Computed values

[r2SCAN+rVV10] Ca2Pd3Ga (R-3m, no. 166): D(E) averaged from about 0.2 eV below to about 0.2 eV above EF = 0.393 states/eV per atom
[DFT (PBEsol)] InGa3B3As7 (R3m, no. 160): cell volume per atom = 19 A^3/atom
[r2SCAN meta-GGA] BeMg2SSe2 (Imm2, no. 44) (remark: without LO-TO splitting): top zone-centre optical mode = 512 cm⁻¹
[vdW-DF-cx] Ag4SeF2 (I4/mmm): formation enthalpy = -0.4 eV per atom
[rev-vdW-DF2] pyrite-type MnTe2 (Pa-3): total magnetic moment per atom = 0.4 μB/atom
[PET-OMat-S (machine-learned potential)] Ba2Pd3O5 (Cmmm, no. 65) (remark: without LO-TO splitting): top zone-centre optical mode = 552 cm⁻¹
[PBEsol+DMFT] Ru4CoNi3 (Imm2, no. 44): maximum dynamically screened moment of a d shell in the paramagnetic state = 0.509 μB, maximum short-time (τ = 0) d-shell moment = 1.593 μB, effective mass enhancement = 1.486
[DFT-LDA] TaMo (Fd-3m, no. 227): bulk modulus B = 258 GPa
[DFT (PBEsol)] manganese aluminum (Pm-3m, no. 221) (remark: doubtful: the cell is unstable against strain in DFT): elastic constant C11 = 151.2 GPa, elastic constant C12 = 174.7 GPa, elastic constant C44 = 109.7 GPa
[r2SCAN meta-GGA] WMoO6 (R3m, no. 160), -1.5% biaxial strain in the (0001) plane, other dimensions held (remark: doubtful): harmonic mean of the directional hole effective masses = 1.622 m_0
[MACE-MPA-0 (machine-learned potential)] CaLaAl4 (F-43m, no. 216): cell volume per atom = 22 A^3/atom
[DFT-LDA] Sc5Pb4 (C2/m, no. 12): cell volume per atom = 23 A^3/atom
[CHGNet 0.3.0 (machine-learned potential)] alpha-Ti3C2Si: cell volume per atom = 12 A^3/atom; vs experiment: volume 11.89 Å³/atom (diffraction)
[HSE06 hybrid DFT] WGeO4 (Pnna, no. 52), -1% biaxial strain in the (001) plane: theoretical E_gap = 1.9 eV
[rVV10] C9H10N2 (P2_1, no. 4) (remark: doubtful): harmonic mean of the directional hole effective masses = 2.998 m_0
[rSCAN] NiCu (P3m1, no. 156), at 8 GPa: total magnetic moment per atom = 0.3 μB/atom
[r2SCAN meta-GGA] RbCoO6Br (P312, no. 149), on the lattice of RbCoO6I: largest atomic spin magnetic moment = 0.666 μB
[PBEsol+DMFT] TaMnIr2 (Pmmm, no. 47), at 6 GPa (remark: not the ground state): maximum dynamically screened moment of a d shell in the paramagnetic state = 1.899 μB, maximum short-time (τ = 0) d-shell moment = 2.606 μB
[revTPSS] Pb3CdS4 (P4/mmm) (remark: doubtful: the gap is so narrow that the bands may be inverted): harmonic mean of the directional hole effective masses = 0.110 m_0
[DFT (PBEsol)] Ga8P7Sb (I-42m, no. 121): theoretical min. direct gap = 1.114 eV
[PET-MAD-S 1.6+D3(BJ) (machine-learned potential)] octachloronaphthalene (P2_1/c, no. 14): formation enthalpy = -0.1 eV per atom
[HSE06 hybrid DFT] Cu3AsS4 (P-43m), +2% uniaxial strain along [001]: D(E) averaged from about 0.2 eV below to about 0.2 eV above EF = 0.101 states/eV per atom
[SOGGA] KBaAs (F-43m, no. 216) (remark: without LO-TO splitting): top zone-centre optical mode = 132 cm⁻¹
[PET-OMat-S (machine-learned potential)] ScAl5B2N8 (P3m1, no. 156): cell volume per atom = 10 A^3/atom
[DFT (PBEsol)] BeHgZn2S3Se (Cm, no. 8) (remark: without LO-TO splitting): top zone-centre optical mode = 504 cm⁻¹
[N12-SX] 1T-NbSe2 (P-3m1), +1.2% uniaxial strain along [11-20]: theoretical E_gap = 0.0 eV; vs experiment: unstrained NbSe2 (2H, P63/mmc): band gap 0 eV (a metal, no gap)
[r2SCAN meta-GGA] zircon-type gadolinium vanadate, -2.4% uniaxial strain along [001], other dimensions held: largest atomic spin magnetic moment = 6.749 μB, strain energy per atom = 8.738 meV per atom, σ_uniaxial (tensile > 0) = -8.246 GPa
[PET-MAD-S 1.6 (machine-learned potential)] Mg4ZnCdO6 (C2, no. 5): cell volume per atom = 10 A^3/atom
[DFT (PBEsol)] DyPtSb (I-4m2, no. 119), -1% uniaxial strain along [001]: average transverse strain = 0.294 %
[DFT (PBEsol)] SrNiCuZn (R3m, no. 160): D(E) averaged from about 0.2 eV below to about 0.2 eV above EF = 0.481 states/eV per atom, average Fermi velocity = 5.024 10⁵ m/s
[GLLB-SC] Cd5MgSSe5 (P3m1, no. 156): harmonic mean of the directional hole effective masses = 0.378 m_0
[r2SCAN meta-GGA] Ag9Cu (P4/m, no. 83), +1.5% biaxial strain in the (100) plane: cell volume per atom = 17 A^3/atom